First-principles data

crystal; space group; case; theory; remark; result; observed
SnPb2SSe2; P-3m1; Sb_Sn, 1 out of 4; r²SCAN; -; "lattice constant a 4.303 Å; lattice constant c 10.39 Å; mean distance from the doped site to its 6 nearest neighbours 2.947 Å; change in volume per atom -0.259 %"; -
ε-Ni3N; -; neutral N_i, N-rich limit, 24-atom supercell; r²SCAN; -; formation energy 1.5 eV; -
AlCd2AgS4; I-42m; (100) surface, 11.5 Å thick layer; r²SCAN; -; electron affinity 4.9 eV; -
ordered Mg0.5Hg0.5S; Cm; (010) surface, 3.8 Å thick layer; r²SCAN; -; computed band gap 2.6 eV; -
LaYBC2; I4mm; (100) surface, 5.6 Å film; HSE12; -; density of states within about 0.2 eV of the Fermi level 0.430 states/eV per atom; -
In3Ti4Hf2; C2/m; (100) surface, 13.8 Å thick layer; HSE; doubtful: it includes the strain energy of another functional's geometry; surface energy 1.7 J/m2; -
triclinic WCuO4; P-1; -; r²SCAN; not the ground state; "density of states within about 0.4 eV of the Fermi level 0.032 states/eV per atom; spin polarisation near the Fermi level -37.42 %; largest spin moment on one atom 0.681 μB"; ordered moment 0.67 μB (triclinic cuproscheelite, for Cu)
ordered Hf0.5Ti0.5S2; P2_1; (100) surface, 17.4 Å thick layer; HSE; -; surface energy 0.5 J/m2; -